hybrid DFT (HSE06) gives Ga2GeSe (I-42d) a calculated least direct gap of 1.20 eV and a calculated band gap with spin-orbit coupling of 1.09 eV.

DFT (r2SCAN) gives ordered Mg0.4Cd0.2Zn0.4S (I-4m2) a bulk modulus of 67 GPa.

DFT (PBEsol) gives the (010) surface of CdBeS2 (Pna21) a surface energy of 0.49 J/m².

In the lab, InGeTe3 (R-3) shows a thermal conductivity of 0.78 W/(m K) (polycrystal, 295 K, laser flash with Dulong-Petit heat capacity). r²SCAN+rVV10 predicts that InGeTe3 (P-31m) has a lattice thermal conductivity along c at 300 K by the Boltzmann equation in r2SCAN of 0.76 W/(m K), a free path beyond which half of the heat is carried at 300 K by the Boltzmann equation in r2SCAN of 35.7 nm, a share of the heat-carrying phonons' scattering that is by four-phonon collisions at 300 K by the Boltzmann equation in r2SCAN of 7.7 % and a lattice thermal conductivity in r2SCAN with dispersion forces at 300 K in the best direction of 2.3 W/(m K).

As measured, CaCrSi4O10 (P4/ncc) has a volume of 12.86 Å³/atom (diffraction). r²SCAN+U gives CaCrSi4O10 (P4/ncc) a volume of 12.9 Å³ per atom.

hybrid DFT (HSE06) gives ScSbS3 (P21/m) a calculated least direct gap of 1.71 eV.

Meep, on r²SCAN gives Sc5Ag2Si8 (Imm2) a wire-grid extinction ratio at 248 nm of 27.4 dB and a wire-grid transmittance at 248 nm of 48 %.

DFT (r2SCAN) gives MgNiSi2 (P21/m) an energy of formation of -0.30 eV per atom.

hybrid DFT (HSE06) gives Gd2MoO6 (C2/c) a free path beyond which half of the heat is carried at 300 K by the Boltzmann equation in HSE06 of 19.4 nm, a share of the heat-carrying phonons' scattering that is by four-phonon collisions at 300 K by the Boltzmann equation in HSE06 of 5.3 % and a share of the lattice thermal conductivity in HSE06 at 300 K that is left in grains of 50 nm of 74.6 %.

DFT (r2SCAN) gives lithium orthogermanate (Cmcm) a net moment of 0.00 μB per atom.

DFT (r2SCAN) gives PdIr2F9 (P321) a shear modulus of 23 GPa and a Young's modulus of 58 GPa.

HSE06, on the structure from HSEsol, of the electrons alone, at long wavelengths predicts that Sr2OTe (P4/nmm) has a refractive index in HSE06 of 2.166 and a birefringence in HSE06 of 0.085.